Computed values

crystal; space group; case; experiment; method; remark; result
ZrSnS3Se; No. 156; neutral antisite sulfur on the tin sublattice, 24-site supercell, all Δμ = 0 relative to the elemental phases; -; rev-vdW-DF2; -; formation energy E_f 2.71 eV
Ga2CO; R3m; (11-20) surface, 4.9 Å film; -; WC; doubtful: it includes the strain energy of another functional's geometry; specific surface energy 1.48 J/m2
ordered Si0.5Ge0.5; No. 1; neutral missing silicon atom (site 4 of 5), 30-atom supercell, Ge-rich conditions; -; r²SCAN; doubtful; formation energy E_f 3.08 eV
β-quartz GeO2; -; -; GeO2 (P42/mnm): volume = 9.26 Å³/atom (diffraction); PBE+D3; -; average volume per atom 16.7 Å³ per atom
CaMgGe; No. 216; (110)-oriented surface, 14.4 Å thin film; -; WC; doubtful: it includes the strain energy of another functional's geometry; specific surface energy 0.85 J/m2
Hf3Ti2N5; C2/m; (100) surface, 18.2 Å film; -; PET-MAD-S 1.6 (machine-learned potential); -; specific surface energy 2.78 J/m2
Hf2VCN2; No. 44; (010)-oriented surface, 8.9 Å thin film; -; r²SCAN+rVV10; "not the ground state; doubtful"; calculated band gap 0.00 eV
TiSnS3Se; No. 156; zirconium-on-titanium substitution (next to 3 S and 3 Se), 1 in every 6 substituted; -; r²SCAN+D3(BJ); -; "lattice parameter a 3.602 Å; lattice constant c 23.86 Å; mean distance between the dopant and its 6 nearest neighbours 2.611 Å; atomic volume change ΔΩ/Ω_0 1.277 %"